First-principles data

formula & space group & system & theory & remark & result & experimental value \\
\hline
6R-TaSe₂ & - & +1% [11-20] uniaxial strain & r²SCAN+D3(BJ) & - & average volume per atom 22.0 Å³/atom & unstrained TaSe2 (P63/mmc): volume = 21.75 Å³/atom (diffraction) \\
Cu4Al2InBS8 & C2 & -0.5% biaxial strain in the (001) plane & r2SCAN meta-GGA & - & a-axis length 7.385 Å; b-axis lattice constant 10.29 Å; c-axis lattice parameter 7.484 Å; theoretical density 4.031 g/cc; avg. NN distance r_NN 2.179 Å; shortest Cu–X distance (X in the first shell) 2.264 Å & - \\
cubic BaSnO₃ & - & P = 2 GPa & r2SCAN meta-GGA & - & polycrystalline shear modulus in the Voigt-Reuss-Hill approximation 106.5 GPa; Hill Young's modulus E_H 263.8 GPa; c11 311.4 GPa; c12 96.77 GPa; c44 105.9 GPa; isotropic Poisson ratio (VRH) 0.239 & BaSnO3 (Pm-3m) at ambient pressure: shear modulus = 99.9 GPa (polycrystal, 95% dense, ultrasonic pulse-echo), Poisson's ratio = 0.221 (polycrystal, 95% dense, ultrasonic pulse-echo); BaSnO3 (cubic, Pm-3m) at ambient pressure: Young's modulus = 244 GPa (ceramic) \\
ilmenite-type ZnSnO₃ & - & -1% [0001] uniaxial strain & CHGNet 0.3.0 (machine-learned potential) & - & average volume per atom 11.9 Å³/atom & - \\
CdV₂S₆ & C2/m, No. 12 & keeping the MnV₂S₆ lattice & MS0 & doubtful & electronic density of states near the Fermi level (within about 0.2 eV) 0.340 states/eV per atom & - \\
ZrMn₂ & Fd-3m, No. 227 & - & HSE06 hybrid DFT & - & calculated bandgap 0.00 eV & - \\
Pb₃Sn₂CdTe₆ & C2/m, No. 12 & - & MACE-MPA-0 (machine-learned potential) & - & average volume per atom 33.4 Å³/atom & - \\
SmFe₂C₂ & I4/mmm, No. 139 & - & HSE06 hybrid DFT & - & average volume per atom 11.6 Å³/atom & - \\
La₄Sc₄Ge₄CN & Cmmm, No. 65 & uniaxial [100] strain of +2.4%, laterally clamped & r2SCAN meta-GGA & - & avg. NN distance r_NN 2.574 Å; shortest Sc–X distance (X in the first shell) 2.240 Å; d_max from Sc to its first coordination shell 2.264 Å & - \\
BaAg₂Pd & Cmcm, No. 63 & - & TPSS & - & electronic density of states near the Fermi level (within about 0.2 eV) 0.381 states/eV per atom & - \\
C₅N₄ & R3c, No. 161 & P = 3 GPa & HSE06+D3 & - & relative volume change -17.80 % & - \\
HfWNbC₃ & P3m1, No. 156 & keeping the TiWNbC₃ lattice & HSE06 hybrid DFT & - & calculated bandgap 0.00 eV & - \\
LuScCu2O2Se2 & P4mm & -1.5% uniaxial strain along [110] & DFT (PBEsol) & doubtful & conduction-band effective mass 0.22 mₑ & - \\
TlNiGaF₆ & P312, No. 149 & - & DFT-LDA & - & largest on-site spin moment 1.625 Bohr magnetons & - \\
USn & P6₃/mmc, No. 194 & - & DFT (PBEsol) & doubtful & electronic density of states near the Fermi level (within about 0.2 eV) 2.353 states/eV per atom & - \\
CoIn2 & Fddd & at 7.5 GPa & r2SCAN meta-GGA & - & a-axis length 5.078 Å; b-axis lattice constant 9.227 Å; c-axis lattice parameter 17.31 Å; theoretical density 9.452 g/cc; avg. NN distance r_NN 2.608 Å; shortest distance between cobalt and a neighbouring atom 2.597 Å & CoIn2 (CuMg2 type, Fddd) at ambient pressure: density = 8.68 g/cm³; CoIn2 (Fddd): a = 5.3, b = 9.405, c = 17.858 Å (295 K, X-ray diffraction, on the paper's own axes) \\